Compound & Space group & Functional & Atomic volume [Å³ per atom] & observed \\
\hline
RaN$_6$ & C2/m & DFT (r2SCAN) & 16.3 & - \\
KMnHCl2 & P4/mmm & r2SCAN+U+rVV10 & 20.3 & - \\
hexagonal CoO & - & r2SCAN+U & 11.9 & CoO (Fm-3m): volume = 9.71 Å³/atom (diffraction) \\
AlY$_2$Si$_2$ & Immm & DFT-PBE & 20.4 & volume = 20.17 Å³/atom (diffraction) \\
Ni$_4$Hf$_3$Ge$_4$ & Immm & DFT (r2SCAN) & 14.7 & - \\
BiSrO$_2$Cl & Cmcm & r2SCAN+rVV10 & 19.6 & - \\
Li$_2$NaBN$_2$ & I4/mmm & DFT (r2SCAN) & 10.4 & - \\
TaAl$_2$Cs$_3$O$_7$ & P6$_3$/mmc & DFT (r2SCAN) & 15.9 & - \\